At the r2SCAN+D3(BJ)-ATM level, Zn substituting for Au (Zn(Au)) (next to 3 Au and 4 In) in Au3In4Bi3 [P3m1] (1 in 9) shows a density of states within about 0.4 eV of the Fermi level of 0.374 states/eV per atom.

At the HSE level, the (101) surface plane of Rb2TeBr6 [I4/m] (18.6 Å film) shows a theoretical band gap of 2.90 eV. Measurements on bulk Rb2TeBr6 (Fm-3m) find an optical gap of 2.07 eV (powder, UV-visible absorption edge).

At the GGA-PBEsol level, the (0001) surface plane of hexagonal LaBr3 (11.1 Å film) shows a theoretical smallest direct gap of 3.062 eV. Experiment gives bulk LaBr3 (P63/m) a band gap of 5.9 eV.

According to r²SCAN, the (0001) surface of CrRu3 [P63/mmc] (10.6 Å film) (remark: doubtful) has a mean distance to the nearest neighbour of 2.587 Å, a distance between the film's outermost nuclei of 8.628 Å and a shortest distance between two atoms of 2.534 Å.